- KReO4 [I-42m]: DFT-HSE06 theoretical E_g 5.69 eV
- α-lithium aluminate [R-3m, no. 166]: PBE0 theoretical E_g 9.22 eV
- CuNdOTe [P4/nmm, no. 129]: DFT-HSE06 (remark: 4f levels left out) theoretical E_g 2.25 eV; vs observed: band gap 2.26 eV (293 K, optical absorption edge)
- Ba2LaO6Ta [C2/m, no. 12]: r2SCANh theoretical E_g 4.96 eV
- Bi3F2O4Rb [Amm2, no. 38]: DFT-HSE06 theoretical E_g 3.94 eV
- Ge2KLaMn2 [P4/nmm, no. 129]: DFT-r2SCAN theoretical E_g 0.00 eV
- BeCd3S4 [I-42m, no. 121]: r2SCANh theoretical E_g 2.75 eV
- BrIrTe [P-3m1, no. 164]: DFT-HSE06 theoretical E_g 1.61 eV
- HLu3O10Ta2 [Pc, no. 7]: r2SCANh theoretical E_g 4.87 eV
- CaPbPd [Pnma, no. 62]: DFT-PBE theoretical E_g 0.00 eV
- Ba2NbO6Rh [Cmcm, no. 63]: DFT-HSE06 theoretical E_g 1.68 eV
- Ir5Sb3Se2Te5 [Cm, no. 8]: DFT-HSE06 theoretical E_g 0.17 eV
- lithium yttrium iodide [C2/m, no. 12]: HSE06+D3 theoretical E_g 3.82 eV
- Br3K3Mg4Se4 [Pmc21, no. 26]: r2SCANh theoretical E_g 3.98 eV
- CsTl3TiO4 [P1]: HSEsol theoretical E_g 2.59 eV
- BaF4V [Cmc21, no. 36]: r2SCAN+U theoretical E_g 2.63 eV
- Br4PdPt [R3m, no. 160]: HSE06+D3 theoretical E_g 2.29 eV
- N2SrTi [P21/c, no. 14]: DFT-r2SCAN theoretical E_g 2.08 eV; vs observed: N2SrTi (P4/nmm): band gap 1.63 eV (polycrystal, optical absorption edge)
- CdO6Sr2Te [P21/c, no. 14]: DFT-HSE06 theoretical E_g 3.53 eV; vs observed: band gap 3.8 eV (powder, diffuse reflectance)
- Sc3Ir2 [R-3]: DFT-r2SCAN theoretical E_g 0.00 eV
- BiBrRh [P21/c, no. 14]: DFT-HSE06 theoretical E_g 0.00 eV
- Sr2RhH5 [I4mm]: DFT-PBE theoretical E_g 0.60 eV
- ordered Cs0.625Na0.375Br [Pmmm, no. 47]: r2SCAN+rVV10 theoretical E_g 3.93 eV
- Cr3Lu2O12 [R32, no. 155]: r2SCAN+U theoretical E_g 2.71 eV